Experimentally, unstrained BAs (F-43m) has a volume of 13.63 Å³/atom (diffraction). Calculations on cubic BAs (under biaxial strain of +1.5% in the (001) plane) with PBE+D3 yield an atomic volume of 14.0 Å^3/atom.

When NiS (P63/mmc) is measured, the volume is 13.60 Å³/atom (diffraction). Calculations on α-NiS [P63/mmc] with DFT-LDA yield an atomic volume of 12.3 Å^3/atom.

Measurements on unstrained BN (F-43m) find a volume of 5.91 Å³/atom (diffraction). Calculations on zinc-blende BN (under biaxial strain of +1.5% in the (001) plane) with GFN1-xTB (tight binding) yield an atomic volume of 6.0 Å^3/atom.

With GGA-PBEsol, we obtain for half-Heusler TiCoAs [F-43m] an atomic volume of 14.2 Å^3/atom.

Experimentally, Li2S (Fm-3m) has a volume of 15.62 Å³/atom (diffraction). Calculations on antifluorite Li2S [Fm-3m] with GGA-PBEsol (remark: doubtful) yield an atomic volume of 15.4 Å^3/atom.

As measured, CdS (F-43m) has a volume of 24.81 Å³/atom (diffraction). Calculations on zinc-blende CdS [F-43m] with Stillinger-Weber (force field) yield an atomic volume of 24.8 Å^3/atom.

Calculations on hexagonal TaSbS2 [P-6m2] with PET-OMat-S (machine-learned potential) yield an atomic volume of 21.1 Å^3/atom.

With PET-MAD-S 1.6 (machine-learned potential), we obtain for GaAl2P3 [I-4m2] an atomic volume of 20.4 Å^3/atom.

Calculations on trigonal NiCuAl [P3m1] with AM05 yield an atomic volume of 12.0 Å^3/atom.

With GGA-PBEsol, we obtain for trigonal Pb2CdTe3 [P-3m1] an atomic volume of 31.2 Å^3/atom.

Experiment gives Ta (Im-3m) at ambient pressure a volume of 18.06 Å³/atom (diffraction). With EAM (force field), we obtain for Ta [Im-3m] (at 16 GPa) an atomic volume of 16.8 Å^3/atom.

Measurements on TiH2 (I4/mmm) at ambient pressure find a volume of 7.25 Å³/atom (diffraction). Calculations on epsilon-TiH2 [I4/mmm] (at p = 12 GPa) with GGA-PBEsol yield an atomic volume of 6.5 Å^3/atom.

With optB88-vdW, we obtain for tetragonal ordered Hf0.5Zr0.5N [P4/mmm] an atomic volume of 12.0 Å^3/atom.

Calculations on CaMg2P2 [P-3m1] with DFT-LDA yield an atomic volume of 20.5 Å^3/atom.

Measurements on ZnTe (F-43m) find a volume of 28.22 Å³/atom (diffraction). Calculations on ZnTe [F-43m] with DFT-LDA yield an atomic volume of 27.0 Å^3/atom.

With GGA-PBE, we obtain for TaNbSi2 [Fm-3m] an atomic volume of 15.7 Å^3/atom.

Calculations on tetragonal LuTiN2 [P4/mmm] with PET-OMAD-S (machine-learned potential) yield an atomic volume of 10.9 Å^3/atom.

In experiments on AlAs (F-43m) at ambient pressure, the volume is 22.67 Å³/atom (diffraction). With PET-MAD-S 1.6+D3(BJ) (machine-learned potential), we obtain for zinc-blende AlAs [F-43m] (at 6 GPa) an atomic volume of 21.0 Å^3/atom.

With PET-OMAD-S (machine-learned potential), we obtain for Cd2SeS [Cm] an atomic volume of 26.4 Å^3/atom.

As measured, LiNbS2 (P63/mmc) has a volume of 15.49 Å³/atom (diffraction). Calculations on 2H-LiNbS2 with rev-vdW-DF2 yield an atomic volume of 15.9 Å^3/atom.

Experiment gives InPt3 (Pm-3m) a volume of 15.86 Å³/atom (diffraction). With GGA-PBE, we obtain for L12 InPt3 [Pm-3m] an atomic volume of 16.6 Å^3/atom.

When unstrained ScGa3 (Pm-3m) is measured, the volume is 17.17 Å³/atom (diffraction). With r²SCAN, we obtain for L12 ScGa3 [Pm-3m] (under biaxial strain of -1.5% in the (111) plane) an atomic volume of 16.6 Å^3/atom.

Calculations on zinc-blende AlP [F-43m] with PET-MAD-S 1.6 (machine-learned potential) yield an atomic volume of 20.5 Å^3/atom.

With GGA-PBEsol, we obtain for B2 RhAl [Pm-3m] an atomic volume of 13.1 Å^3/atom.

Measurements on unstrained Mg2Sn (Fm-3m) find a volume of 25.73 Å³/atom (diffraction). With PET-OMat-S (machine-learned potential), we obtain for cubic Mg2Sn (under biaxial strain of -1% in the (001) plane) an atomic volume of 26.0 Å^3/atom.

With GGA-PBEsol, we obtain for AgAl3 [P-3m1] an atomic volume of 16.3 Å^3/atom.

Experiment gives PtGa2 (Fm-3m) a volume of 17.21 Å³/atom (diffraction). Calculations on fluorite-type PtGa2 [Fm-3m] with GGA-PBEsol yield an atomic volume of 17.3 Å^3/atom.

Calculations on trigonal VZr2N3 [P-3m1] with PET-OMat-S (machine-learned potential) yield an atomic volume of 11.1 Å^3/atom.

With GGA-PBEsol, we obtain for tetragonal NbRuRhAl [P4mm] an atomic volume of 14.3 Å^3/atom.

With GGA-PBE, we obtain for tetragonal InAl2As2Sb [I-4m2] an atomic volume of 27.6 Å^3/atom.

Experiment gives Ca (Fm-3m) at ambient pressure a volume of 43.93 Å³/atom (298 K, diffraction). With MEAM (force field), we obtain for alpha-Ca (at p = 2 GPa) an atomic volume of 39.8 Å^3/atom.

With DFT-LDA, we obtain for Ti2HfCN2 [I4/mmm] an atomic volume of 10.1 Å^3/atom.